Pt<sub>5</sub>CrAs in P4/mmm, tetragonal
functional: PBE
maximum local moment m<sub>max</sub>: 2.99 μ_B
magnetization: 0.34 T
magnitude of the spin polarisation P at the Fermi energy: 78 %
ferromagnetic stabilization energy relative to the lowest competing magnetic order: 31 meV per magnetic atom

CoKO<sub>2</sub> in I-42d, tetragonal
functional: r²SCAN
maximum local moment m<sub>max</sub>: 2.54 μ_B
magnetization: 0.00 T
ferromagnetic stabilization energy relative to the lowest competing magnetic order: -311 meV per magnetic atom

Zn<sub>2</sub>Mn<sub>2</sub>CsAs<sub>3</sub> in P4mm, tetragonal
functional: r²SCAN+rVV10
maximum local moment m<sub>max</sub>: 3.94 μ_B
magnetization: 0.00 T
ferromagnetic stabilization energy relative to the lowest competing magnetic order: -416 meV per magnetic atom

TlCuF3 in Pm-3m
functional: r²SCAN
maximum local moment m<sub>max</sub>: 0.77 μ_B
magnetization: 0.17 T
magnitude of the spin polarisation P at the Fermi energy: 100 %
ferromagnetic stabilization energy relative to the lowest competing magnetic order: 19 meV per magnetic atom

FeTlF<sub>6</sub> in R-3, rhombohedral
functional: r²SCAN
maximum local moment m<sub>max</sub>: 4.02 μ_B
magnetization: 0.00 T
ferromagnetic stabilization energy relative to the lowest competing magnetic order: -13.4 meV per magnetic atom

Pt<sub>2</sub>GdB in P6<sub>2</sub>22, hexagonal
functional: r²SCAN
maximum local moment m<sub>max</sub>: 7.06 μ_B
magnetization: 1.26 T
magnitude of the spin polarisation P at the Fermi energy: 22 %
ferromagnetic stabilization energy relative to the lowest competing magnetic order: 11 meV per magnetic atom

Mn<sub>2</sub>GeIrO<sub>6</sub> in R3, rhombohedral
functional: r²SCAN+U
maximum local moment m<sub>max</sub>: 4.06 μ_B
magnetization: 0.97 T
magnitude of the spin polarisation P at the Fermi energy: 100 %
ferromagnetic stabilization energy relative to the lowest competing magnetic order: 28 meV per magnetic atom

Hg<sub>4</sub>Sc<sub>3</sub>Si in Immm, orthorhombic
functional: r²SCAN
maximum local moment m<sub>max</sub>: 0.20 μ_B
magnetization: 0.00 T
magnitude of the spin polarisation P at the Fermi energy: 0.0 %
ferromagnetic stabilization energy relative to the lowest competing magnetic order: -4 meV per magnetic atom

Ti4Mn6NiSi in P-3m1
functional: r²SCAN
maximum local moment m<sub>max</sub>: 3.04 μ_B
magnetization: 0.89 T
magnitude of the spin polarisation P at the Fermi energy: 4 %
ferromagnetic stabilization energy relative to the lowest competing magnetic order: -104 meV per magnetic atom

CrTl<sub>2</sub>Cl<sub>4</sub> in I4/mmm, tetragonal
functional: r²SCAN
maximum local moment m<sub>max</sub>: 3.48 μ_B
magnetization: 0.24 T
ferromagnetic stabilization energy relative to the lowest competing magnetic order: 0.0 meV per magnetic atom

Rb2Mn3S4 in Ibam
functional: PBE
maximum local moment m<sub>max</sub>: 4.15 μ_B
magnetization: 0.73 T

CuCo<sub>2</sub> in R-3m, rhombohedral
functional: r²SCAN
remark: the magnetic order is undecided
maximum local moment m<sub>max</sub>: 1.93 μ_B
magnetization: 1.26 T
magnitude of the spin polarisation P at the Fermi energy: 36 %
ferromagnetic stabilization energy relative to the lowest competing magnetic order: 0.0 meV per magnetic atom

MnLiGe<sub>2</sub>O<sub>6</sub> in C2/c, monoclinic
functional: r²SCAN
remark: the magnetic order is undecided
maximum local moment m<sub>max</sub>: 3.26 μ_B
magnetization: 0.44 T
ferromagnetic stabilization energy relative to the lowest competing magnetic order: 0.0 meV per magnetic atom

Li14N5 in R-3m
functional: r²SCAN
remark: the magnetic order is undecided
maximum local moment m<sub>max</sub>: 0.49 μ_B
magnetization: 0.06 T
magnitude of the spin polarisation P at the Fermi energy: 45 %
ferromagnetic stabilization energy relative to the lowest competing magnetic order: 0.0 meV per magnetic atom

Gd<sub>2</sub>RbF<sub>7</sub> in Cmcm, orthorhombic
functional: PBE
maximum local moment m<sub>max</sub>: 6.82 μ_B
magnetization: 0.00 T
ferromagnetic stabilization energy relative to the lowest competing magnetic order: 0.0 meV per magnetic atom

Co<sub>3</sub>Fe<sub>2</sub>VH<sub>3</sub> in P31m, trigonal
functional: r²SCAN
maximum local moment m<sub>max</sub>: 2.44 μ_B
magnetization: 1.17 T
magnitude of the spin polarisation P at the Fermi energy: 31 %

GaCr<sub>4</sub>VGe<sub>2</sub> in I4/mcm, tetragonal
functional: r²SCAN
maximum local moment m<sub>max</sub>: 3.02 μ_B
magnetization: 0.00 T
magnitude of the spin polarisation P at the Fermi energy: 0.0 %
ferromagnetic stabilization energy relative to the lowest competing magnetic order: -265.5 meV per magnetic atom

NiKAsO<sub>4</sub> in R-3, rhombohedral
functional: r²SCAN+U
maximum local moment m<sub>max</sub>: 1.71 μ_B
magnetization: 0.00 T
ferromagnetic stabilization energy relative to the lowest competing magnetic order: -5 meV per magnetic atom
experimental value: ordered moment = 1.8 μB (for Ni, neutron powder diffraction)

Rb5K2Pb8 in R-3m
functional: r²SCAN
maximum local moment m<sub>max</sub>: 0.06 μ_B
magnetization: 0.02 T
magnitude of the spin polarisation P at the Fermi energy: 31 %
ferromagnetic stabilization energy relative to the lowest competing magnetic order: 5 meV per magnetic atom

Co2SiO4 in Fd-3m
functional: r²SCAN+U+rVV10
remark: the magnetic order is undecided
maximum local moment m<sub>max</sub>: 2.62 μ_B
magnetization: 1.04 T
ferromagnetic stabilization energy relative to the lowest competing magnetic order: 0.0 meV per magnetic atom
experimental value: Co2SiO4 (Pnma): ordered moment = 3.87 μB (single crystal, for Co, Co1 site (4a), neutron diffraction)

ZnGdAsO in P4/nmm, tetragonal
functional: r²SCAN
maximum local moment m<sub>max</sub>: 6.85 μ_B
magnetization: 0.00 T
ferromagnetic stabilization energy relative to the lowest competing magnetic order: -5 meV per magnetic atom

TiCl3 in C2
functional: r²SCAN+U+rVV10
maximum local moment m<sub>max</sub>: 0.80 μ_B
magnetization: 0.00 T
ferromagnetic stabilization energy relative to the lowest competing magnetic order: -273.4 meV per magnetic atom

KCuMnS2 in I-4m2
functional: r²SCAN
maximum local moment m<sub>max</sub>: 3.95 μ_B
magnetization: 0.00 T
ferromagnetic stabilization energy relative to the lowest competing magnetic order: -163.2 meV per magnetic atom

MnPbTeO<sub>6</sub> in P312, trigonal
functional: PBE
maximum local moment m<sub>max</sub>: 2.38 μ_B
magnetization: 0.00 T
ferromagnetic stabilization energy relative to the lowest competing magnetic order: -12 meV per magnetic atom

NiFe<sub>2</sub>Ta<sub>6</sub> in I4/mcm, tetragonal
functional: r²SCAN
maximum local moment m<sub>max</sub>: 1.11 μ_B
magnetization: 0.00 T
magnitude of the spin polarisation P at the Fermi energy: 0.0 %
ferromagnetic stabilization energy relative to the lowest competing magnetic order: -26 meV per magnetic atom

Mn<sub>2</sub>Cd<sub>3</sub>O<sub>5</sub> in C2/m, monoclinic
functional: r²SCAN+U
maximum local moment m<sub>max</sub>: 4.29 μ_B
magnetization: 0.00 T
ferromagnetic stabilization energy relative to the lowest competing magnetic order: -16.7 meV per magnetic atom

Fe<sub>3</sub>Mg<sub>2</sub>Ge in R-3m, rhombohedral
functional: PBE
maximum local moment m<sub>max</sub>: 2.02 μ_B
magnetization: 0.00 T
magnitude of the spin polarisation P at the Fermi energy: 0.0 %
ferromagnetic stabilization energy relative to the lowest competing magnetic order: -6 meV per magnetic atom

Li5Fe3O8 in R-3m
functional: r²SCAN+U
maximum local moment m<sub>max</sub>: 3.95 μ_B
magnetization: 0.25 T
magnitude of the spin polarisation P at the Fermi energy: 0.0 %
ferromagnetic stabilization energy relative to the lowest competing magnetic order: -10 meV per magnetic atom

Cr<sub>2</sub>Li<sub>3</sub>O<sub>5</sub> in C2, monoclinic
functional: r²SCAN
maximum local moment m<sub>max</sub>: 2.17 μ_B
magnetization: 0.00 T
ferromagnetic stabilization energy relative to the lowest competing magnetic order: -1 meV per magnetic atom

MnK<sub>2</sub>O<sub>4</sub> in Fd-3m, cubic
functional: r²SCAN+U
maximum local moment m<sub>max</sub>: 0.89 μ_B
magnetization: 0.10 T
ferromagnetic stabilization energy relative to the lowest competing magnetic order: 7.3 meV per magnetic atom

BaNd2Fe2O7 in P42/mnm
functional: r²SCAN+U
remark: 4f moments left out
maximum local moment m<sub>max</sub>: 3.89 μ_B
magnetization: 0.00 T
ferromagnetic stabilization energy relative to the lowest competing magnetic order: -259 meV per magnetic atom

CrCsICl<sub>2</sub> in P4<sub>2</sub>/mcm, tetragonal
functional: r²SCAN+U
maximum local moment m<sub>max</sub>: 3.59 μ_B
magnetization: 0.00 T
ferromagnetic stabilization energy relative to the lowest competing magnetic order: -11 meV per magnetic atom